Computed values

HSE12s run on SrCu2SiS4 (space group P-42c) finished: theoretical smallest direct gap = 2.152 eV; vs lab value: SrCu2SiS4 (P31): smallest direct gap = 3.4 eV (powder, diffuse reflectance)
HSE06 run on K₂HfBr₅I (space group I4mm) finished: theoretical smallest direct gap = 3.687 eV, median energy of the optical transitions = 8.678 eV
HSE06 run on In₅SnAsP₂Te (space group P1) finished: theoretical smallest direct gap = 0.602 eV
HSE06 run on Na₂BeGeP₂ (space group P3m1), lattice fixed to that of Na₂BeGeAs₂ finished: theoretical smallest direct gap = 1.879 eV
DSH run on C₅H₅NO (space group P4₁2₁2), under 2 GPa finished: theoretical smallest direct gap = 5.949 eV
TASK run on MgB₂Se₄ (space group I4/m), lattice fixed to that of MgB₂S₄ finished: theoretical smallest direct gap = 1.996 eV
GW (G₀W₀@HSE06) run on rhombohedral perovskite BiAlO₃, biaxially strained by -1% in the (101̄0) plane finished: theoretical smallest direct gap = 4.312 eV
rVV10 run on C₁₂F₈N₄S₂ (space group C2/m) finished: theoretical smallest direct gap = 0.418 eV
HSE06 run on ZrSnS4 (space group P-4m2), -1% uniaxial strain along [001] finished: theoretical smallest direct gap = 1.842 eV, energy relative to the unstrained cell = 0.402 meV/atom, uniaxial stress, positive in tension = -0.491 GPa
HSE06 run on Ga₂AlN₃ (space group P3m1), biaxially strained by -2% in the (0001) plane finished: theoretical smallest direct gap = 3.897 eV, energy relative to the unstrained cell = 13.38 meV/atom, mean in-plane stress, positive in tension = -10.00 GPa; vs lab value: Ga2AlN3 (alloy, P63mc): band gap = 4.09 eV (film, photoluminescence peak)
PBEsol run on Ta₂Pd₂AlIn (space group P4̄m2) finished: theoretical smallest direct gap = 0.295 eV
HLE17 run on In₃Ga₂P₂As₃ (space group Imm2), biaxially strained by -1.2% in the (010) plane finished: theoretical smallest direct gap = 0.411 eV